At the MACE-MPA-0 (machine-learned potential) level, Pb4Sn2Se4TeS (space group Amm2) shows a formation energy of -0.48 eV/atom.
According to r2SCAN+rVV10, yttrium monoselenide (YSe) (space group Immm) has a density of states within about 0.4 eV of the Fermi level of 0.458 states/eV per atom.
At the MACE-MPA-0 (machine-learned potential) level, Ru$_2$Co$_2$Pt$_3$Ge$_2$Si$_2$ (space group P3m1) shows a volume of 14.9 Å³/atom.
At the DFT-LDA level, ordered Ga$_{0.8}$Al$_{0.2}$P (space group R3m) shows a hole mass (harmonic mean over directions) of 0.231 m_e, a shear modulus (Hill average) of 53.89 GPa, a Young's modulus (Hill average) of 134.8 GPa, an elastic constant C11 of 171.4 GPa and an elastic constant C12 of 54.46 GPa.
According to MS2, ordered Ba$_{0.5}$Sr$_{0.5}$Si$_2$ (space group P2/m) has a density of states within about 0.4 eV of the Fermi level of 0.233 states/eV per atom.
According to DFT (PBEsol), HfMn3Fe3Si5Ge (space group P1) (remark: not the ground state) has a magnetic moment of 0.65 μB/atom.
At the PBE+D3(BJ) level, a sheet of As2O3 (space group P21/c) (2 layers) shows a mean distance to the nearest neighbour of 1.818 Å, a height between the outermost atoms of 6.926 Å and a mean spacing of the layers of 4.420 Å.
According to r2SCAN+rVV10, a two-dimensional structure of carbon (C) (space group Fmmm) (4-layer) has a mean distance to the nearest neighbour of 1.417 Å, a height between the outermost atoms of 10.18 Å and a mean spacing of the layers of 3.392 Å.
According to GFN1-xTB (tight binding), ordered Si$_{0.5}$Ge$_{0.125}$Sn$_{0.375}$ (space group P2) has a shear modulus (Hill average) of 22.38 GPa, a Young's modulus (Hill average) of 60.61 GPa, a Poisson's ratio (Hill average) of 0.354 and a Vickers hardness (empirical estimate) of 3.380 GPa.
At the AM05 level, a (010)-oriented surface of Pb$_2$SnSe$_2$Te (space group Imm2) (12.4 Å thick film) shows an ionization potential of 4.22 eV.
As measured, MgF2 (P42/mnm) has a volume of 10.73 Å³/atom (diffraction). At the DFT (PBE) level, MgF2 (space group Pa-3) shows a volume of 10.5 Å³/atom.
According to PBE+D3(BJ), WTiSe$_4$ (space group Pmma) has a density of states within about 0.4 eV of the Fermi level of 0.549 states/eV per atom.
In experiments on SnS2 (P63mc), the band gap is 2.22 eV (4-layer polytype, optical absorption). According to PBE+D3(BJ), 4H-tin(IV) sulfide (space group P6$_3$mc) has a calculated band gap of 1.08 eV.
At the PBE+D3 level, a (010)-oriented surface of BGaAlP$_3$ (space group Imm2) (7.2 Å thick film) (remark: doubtful: it includes the strain energy of another functional's geometry) shows a surface energy of 1.03 J/m2.
At the DFT (PBEsol) level, lithium metatantalate (LiTaO$_3$) (space group C2/m) (remark: doubtful) shows a hole mass (harmonic mean over directions) of 1.438 m_e.
According to WC, the (010) surface of In3PAs2 (space group Imm2) (12.7 Å film) has an ionization potential of 4.77 eV.